crystal	symmetry	case	experimental value	functional	remark	result
nickel tantalum telluride (NiTaTe)	P21/m	-	-	r2SCAN+rVV10	-	E_f -0.27 eV atom⁻¹
cubic NiO	-	transition: Néel	Néel temperature = 522 K (elastic constants)	r2SCAN+U fit to orders, Monte Carlo	-	Néel temperature TN from a fit to the energies of magnetic orderings 328 K
Pr2O3	C2/m	-	-	r2SCAN	4f moments left out	magnetic moment per atom 0.00 μB per atom
Ba4Co3O9	Cm	-	-	r2SCAN+U	-	E_f -2.11 eV atom⁻¹
Y-Cu-Zn compound YCuZn	Pnma	-	-	r2SCAN	-	V/N 18.5 A^3/atom
brownmillerite-type Ca2MnGaO5	Ima2	-	-	r2SCAN+U+rVV10	-	maximum on-site magnetic moment 3.36 μB; saturation magnetic polarisation Js 0.43 T; magnitude of the spin polarization at the Fermi level 100 %; energy of the lowest non-ferromagnetic order relative to the ferromagnetic state 7 meV per magnetic atom
PdUO4	P-1	no spin	-	r2SCAN	-	density 7.87 g/cc; E_coh 5.78 eV atom⁻¹
Hg2CuTi-type Mn2CoGe	-	-	saturation moment per atom = 0.7475 μB (polycrystal, 5 K, SQUID)	PBE	-	magnetic moment per atom 0.75 μB per atom
calcite-type InBO3	-	-	-	r2SCAN+rVV10	-	E_f -2.34 eV atom⁻¹
lithium manganese rhenium oxide (Li3Mn2ReO6)	C2/m	-	-	r2SCAN+U	-	maximum on-site magnetic moment 4.11 μB; saturation magnetic polarisation Js 0.00 T; magnitude of the spin polarization at the Fermi level 0.0 %; energy of the lowest non-ferromagnetic order relative to the ferromagnetic state -45.7 meV per magnetic atom
potassium titanium copper arsenide (KTiCuAs2)	I-4m2	-	-	HSE06	-	computed direct gap Eg^dir 1.53 eV
β-NaFeO2-type LiInSe2	-	-	band gap = 2.86 eV (orthorhombic, direct)	r2SCAN+rVV10	-	computed electronic band gap 2.17 eV
magnesium tungsten oxide (MgWO4)	P63mc	-	MgWO4 (P2/c): density = 6.89 g/cm³	PBE	-	density 2.81 g/cc; E_compound − E_competing phases -99 meV/atom; E_coh 6.17 eV atom⁻¹
ordered Hg0.5Cd0.5Te	Pbam	-	-	r2SCAN+rVV10	-	E_f -0.31 eV atom⁻¹
CuNiF4	I41md	-	-	r2SCAN+U	-	computed direct gap Eg^dir 0.95 eV
Ta4CAs2N	P-3m1	-	-	r2SCAN	-	density 13.20 g/cc; E_compound − E_competing phases 176 meV/atom; E_coh 6.90 eV atom⁻¹; DOS at the Fermi level 0.46 per eV per atom